{"formula": "Zr2GaBi", "sg": "Amm2, #38", "case": "(010) slab, 3.9 Å thick layer", "xc": "DFT-PBE", "vacuum work function [eV]": 3.97}
{"formula": "manganese telluride", "case": "(110)-oriented slab, thickness of about 10 Å, with substitution of the outermost Mn by Cd", "xc": "DFT-PBEsol", "vacuum work function [eV]": 3.93}
{"formula": "Ti5VN6", "sg": "C2/m, #12", "case": "(100) slab, 6.3 Å thick layer", "xc": "DFT-PBEsol", "vacuum work function [eV]": 2.92}
{"formula": "bct tin", "sg": "I4/mmm, #139", "case": "(110) slab, 5.0 Å thick layer", "xc": "DFT-PBE", "vacuum work function [eV]": 4.18, "experiment": "Sn (phase not stated): work function = 4.42 eV (relatively uncertain value, contact potential difference)"}
{"formula": "orthorhombic MnP", "sg": "Pnma", "case": "(001) surface, 5.8 Å film", "xc": "DFT-r2SCAN", "remark": "doubtful", "vacuum work function [eV]": 5.15}
{"formula": "Pt2Mo-type VNi2", "sg": "Immm, #71", "case": "(110) slab, 10.2 Å thick layer", "xc": "DFT-PBE", "vacuum work function [eV]": 4.86}
{"formula": "HfIr3", "case": "(111)-oriented slab, thickness of about 9 Å, with substitution of the outermost Hf by V", "xc": "revPBE", "vacuum work function [eV]": 4.58}
{"formula": "CoNiAl2", "sg": "Pmma, #51", "case": "(100) slab, 4.0 Å thick layer", "xc": "DFT-PBE", "vacuum work function [eV]": 4.85}
{"formula": "B3NP2", "sg": "Imm2, #44", "case": "(100) slab, 4.5 Å thick layer", "xc": "DFT-r2SCAN", "vacuum work function [eV]": 5.82}
{"formula": "Fe4Ni", "sg": "C2/m, #12", "case": "(100) slab, 5.8 Å thick layer", "xc": "DFT-PBE", "vacuum work function [eV]": 4.04}
{"formula": "Zr4CrN5", "sg": "Immm", "case": "(010) surface, 9.0 Å film", "xc": "DFT-HSE06", "remark": "doubtful: this k-mesh is coarse for a metal", "vacuum work function [eV]": 2.01}
{"formula": "carbon", "sg": "Fmmm, #69", "case": "nanosheet, 3-layer stack", "xc": "rev-vdW-DF2", "vacuum work function [eV]": 4.46, "experiment": "C (graphene monolayer, P63/mmc): work function = 4.4 eV (monolayer, UPS)"}
{"formula": "ZrNbC2", "sg": "R-3m, #166", "case": "(11-20) slab, 4.8 Å thick layer", "xc": "DFT-PBEsol", "vacuum work function [eV]": 3.73}
{"formula": "MoIr", "sg": "P-6m2", "case": "(11-20) surface, 8.3 Å film", "xc": "SCAN", "vacuum work function [eV]": 4.55}
{"formula": "tantalum carbide", "case": "(110)-oriented slab, thickness of about 8 Å, with substitution of the outermost Ta by Nb", "xc": "DFT-PBE", "vacuum work function [eV]": 3.97}
{"formula": "PdAuSn8", "sg": "C222, #21", "case": "(100) slab, 6.6 Å thick layer", "xc": "DFT (LDA)", "vacuum work function [eV]": 4.08}